First-principles data

- AlBNP in P3m1: LDA calculated band gap 1.31 eV
- ordered LiTa₀.₅Nb₀.₅O₃ in #83: BLYP+U (remark: doubtful) mean electron mass 0.48 m_e
- wolframite-type ScTaO₄, uniaxial [100] strain of -1.5%, laterally clamped: PBE energy relative to the unstrained cell 2.633 meV/atom, uniaxial stress, positive in tension -4.078 GPa
- ordered W₀.₅Mo₀.₅Se₁.₇₅Te₀.₂₅ in #156, (0001)-plane biaxial strain: -4.5%, cell clamped out of plane: PBE+D3(BJ) mean electron mass 0.37 m_e
- C₂Si₃ in #8: PBEsol shortest distance from C to its first shell of neighbours 1.572 Å, longest distance from C to its first shell of neighbours 1.923 Å
- ordered Mg₀.₅Zn₀.₅SnO₃ in #146: MACE-MPA-0 (machine-learned potential) shear modulus (Hill average) 57.76 GPa, Young's modulus (Hill average) 153.2 GPa, elastic constant C11 269.3 GPa, elastic constant C12 125.2 GPa, elastic constant C13 84.20 GPa, elastic constant C33 215.9 GPa
- SrHfSb₆ (strontium hafnium antimonide) in #8, at p = 6 GPa: RPBE volume 26.8 Å³/atom
- Cu₂TiPd intermetallic in #123: revTPSS density of states within about 0.2 eV of the Fermi level 1.237 states/eV per atom, mean Fermi velocity 2.131 10⁵ m/s, spin polarisation near the Fermi level 29.00 %, largest spin moment on one atom 0.739 μB
- GaAl3As4 in Amm2: HSE06@PBE calculated band gap 1.87 eV; vs measured: Ga0.25Al0.75As (alloy, F-43m): band gap = 2.0 eV (300 K, indirect, Schottky barrier photoresponse)
- Ru2PtNi in P2/m, on the lattice of Fe2PtNi: optB88-vdW net moment 0.00 μB/atom
- WSe₂ (tungsten selenide), ultrathin sheet: PBE work function 4.94 eV
- Ti2TaNbSi2Ge2 in Pmm2: PBE lattice constant a 3.619 Å, lattice constant b 4.652 Å, lattice constant c 7.577 Å, density 7.433 g/cm³, mean distance to the nearest neighbour 2.581 Å, shortest distance from Ti to its first shell of neighbours 2.542 Å
- MnNiP (manganese nickel phosphide) in #189, (112̄0)-plane biaxial strain: +1.6%, cell clamped out of plane: PBEsol mean distance to the nearest neighbour 2.244 Å, shortest distance from Mn to its first shell of neighbours 2.309 Å, longest distance from Mn to its first shell of neighbours 2.681 Å
- ordered ZrGe₀.₅Si₀.₅O₄ in #82, (001) biaxial strain, ε = -2%: PBEsol energy relative to the unstrained cell 12.50 meV/atom, mean in-plane stress, positive in tension -10.08 GPa
- Li₂AgF₃ (lithium silver fluoride) in #164: WC energy of formation -2.37 eV/atom
- ordered Sn₀.₅Ge₀.₅ in #156, (0001) biaxial strain, ε = -2.4%: PBEsol density of states within about 0.2 eV of the Fermi level 0.147 states/eV per atom, energy relative to the unstrained cell 11.15 meV/atom, mean in-plane stress, positive in tension -2.578 GPa
- NaBH4 in P42/nmc, started as P-421c: GLLB-SC calculated band gap 10.34 eV
- ZrVCN in #123, cell parameters taken from ZrNbCN: PBEsol transverse speed of sound in a polycrystal 4.858 km/s, elastic Debye temperature 707.8 K
- LaFeO₃ (lanthanum iron oxide) in #167, ferromagnetic order: PBEsol energy of formation -2.51 eV/atom; vs measured: LaFeO3 (Pnma): formation enthalpy = -1351 kJ/mol (compiled experimental thermochemistry)
- PbAl₂ZrO₆ (lead aluminum zirconium oxide) in #123: SCAN elastic constant C33 374.2 GPa, elastic constant C44 151.7 GPa, Poisson's ratio (Hill average) 0.236, longitudinal speed of sound in a polycrystal 7.457 km/s, transverse speed of sound in a polycrystal 4.384 km/s, elastic Debye temperature 670.0 K
- Ni₃Ir intermetallic in #25: SevenNet-0 (machine-learned potential) lowest optical phonon at the zone centre (negative if imaginary) 93.51 cm⁻¹
- IrNiSi2 in Pmn21, -3% biaxial strain in the (001) plane: PBE lattice constant a 3.372 Å, lattice constant b 5.108 Å, lattice constant c 6.100 Å, density 9.706 g/cm³, mean distance to the nearest neighbour 2.352 Å, shortest distance from Si to its first shell of neighbours 2.342 Å
- ordered W₀.₅Mo₀.₅Te₂ in #11, [100], [010] shear strain component = +4.5%: PBE+D3(BJ) mean distance to the nearest neighbour 2.729 Å, shortest distance from W to its first shell of neighbours 2.713 Å, longest distance from W to its first shell of neighbours 2.921 Å
- HfZrMoN3 in P3m1, +2.4% biaxial strain in the (0001) plane: MACE-MPA-0 (machine-learned potential) energy relative to the unstrained cell 18.50 meV/atom, mean in-plane stress, positive in tension 10.78 GPa
- ReMoTe₄ (rhenium molybdenum telluride), ultrathin sheet: r2SCAN work function 4.48 eV
- TaWC₂ (tantalum tungsten carbide) in #187: PBE energy of formation -0.17 eV/atom
- ScInGaN3 in P3m1, -0.8% biaxial strain in the (10-10) plane: SCAN (remark: doubtful) mean electron mass 0.41 m_e
- hcp Au in #194: PBE elastic constant C33 181.8 GPa, elastic constant C44 19.21 GPa, Poisson's ratio (Hill average) 0.421, longitudinal speed of sound in a polycrystal 3.044 km/s, transverse speed of sound in a polycrystal 1.126 km/s, elastic Debye temperature 145.2 K; vs measured: Au (Fm-3m): Poisson's ratio = 0.42, longitudinal speed of sound = 3240 m/s (293 K, hard-drawn), transverse speed of sound = 1.2 km/s (approximate); Au (fcc, Fm-3m): Debye temperature = 165 K (0 K, calorimetric)
- ordered Li₄Si₀.₅Ge₀.₅O₄ in #38: PBEsol+U calculated smallest direct gap 4.323 eV
- wurtzite AlSb in P63mc, +1.6% biaxial strain in the (0001) plane: PBEsol strain normal to the (0001) plane -0.761 %
- 3R-MoS₂, at p = 0.5 GPa: GFN1-xTB (tight binding) (remark: doubtful: it relaxed to a cell whose proportions differ from the given one's by over 8%) volume 17.6 Å³/atom; vs measured: MoS2 (R3m) at ambient pressure: volume = 17.73 Å³/atom (diffraction)
- CoNi₂Si₆ (cobalt nickel silicide) in #164, uniaxial strain ε = -2.4% along [0001]: PBEsol density of states within about 0.2 eV of the Fermi level 0.171 states/eV per atom, uniaxial stress, positive in tension -8.078 GPa